Computed values

* Ge4PbS2SnTe4 (space group Cm, No. 8): DFT (r2SCAN) theoretical E_g^dir 0.844 eV
* In3GaAlP5 (space group Cm): vdW-DF3-opt2 theoretical E_g^dir 0.995 eV
* BrClSr (space group R-3m, No. 166): hybrid DFT (HSE06) theoretical E_g^dir 6.188 eV
* AsNaO4Zn (space group I-4, No. 82): hybrid DFT (HSE06) theoretical E_g^dir 5.201 eV
* Fe4HfSi3 (space group P4/mmm), -3% biaxial strain in the (001) plane, other dimensions held: hybrid DFT (HSE06) (remark: doubtful) theoretical E_g^dir 0.553 eV
* AlN (space group F-43m, No. 216): evGW0@r²SCAN theoretical E_g^dir 6.412 eV [measured: AlN (F-43m): smallest direct gap = 5.93 eV (film, spectroscopic ellipsometry)]
* Al2GaN3 (space group I4/mmm, No. 139), biaxially strained by +0.8% in the (001) plane: mTASK theoretical E_g^dir 4.779 eV [measured: Al2GaN3 (alloy, P63mc): band gap = 4.87 eV (film, optical transmittance and reflectance)]
* Cl3HgINa2 (space group P1, No. 1), in the unit cell of Ag2HgCl3I: DD-r²SCANH theoretical E_g^dir 5.208 eV
* Ga3InP3Sb (space group Pm, No. 6), under +4.5% shear between [010] and [100]: SCAN (remark: doubtful: the gap is so narrow that the bands may be crossed or inverted) theoretical E_g^dir 0.151 eV
* Ba2In2O5 (space group Ima2, No. 46): HSEsol+SOC theoretical E_g^dir 2.173 eV [measured: optical gap = 2.94 eV (at an unstated temperature, by diffuse reflectance spectroscopy, on a polycrystal)]
* HfS3 (space group P21/m, No. 11), ε_[010] = -1.5%, uniaxial: DFT (LDA) theoretical E_g^dir 0.911 eV [measured: HfS3 (monoclinic ZrSe3-type, P21/m): smallest direct gap = 2.3 eV (nanostructure, UV-vis-NIR absorption)]
* BaO8P2Ti (space group P-3m1, No. 164): BEEF-vdW theoretical E_g^dir 2.319 eV
* CdSnZn2Te4 (space group I-4): GW (G0W0@PBEsol) theoretical E_g^dir 1.769 eV
* rocksaline MgMoN2, biaxially strained by +3% in the (10-10) plane: DD-r²SCANH theoretical E_g^dir 2.112 eV
* Hg2Mg2Se3Te (space group P-4m2, No. 115), biaxially strained by -1.6% in the (100) plane: r²SCANh theoretical E_g^dir 1.039 eV
* Bi2CsF8Rb (space group C2, No. 5): hybrid DFT (HSE06) theoretical E_g^dir 6.103 eV
* BaBi2S4 (space group R-3m, No. 166): DFT (LDA) theoretical E_g^dir 0.703 eV
* Cu2GeS3 (space group Imm2, No. 44), in the unit cell of Cu2GeSe3: hybrid DFT (HSE06) (remark: doubtful) theoretical E_g^dir 0.251 eV [measured: unstrained Cu2GeS3 (Cc): band gap = 1.59 eV (exciton photoluminescence)]
* MoS6SnW (space group Cm, No. 8): rVV10 theoretical E_g^dir 0.312 eV
* Al4GeHfO10 (space group Amm2): hybrid DFT (HSE06) theoretical E_g^dir 5.884 eV
* CsAgF6 (space group R-3m), at 1.5 GPa: vdW-DF-cx theoretical E_g^dir 1.145 eV
* In2N4ScY (space group R-3m, No. 166): DD-r²SCANH theoretical E_g^dir 3.245 eV
* AgBiCl6Cs2 double perovskite (space group Fm-3m, No. 225): DFT-PBEsol theoretical E_g^dir 2.666 eV
* AgRbS4Sc2 (space group P-6m2, No. 187): hybrid DFT (HSE06) theoretical E_g^dir 3.253 eV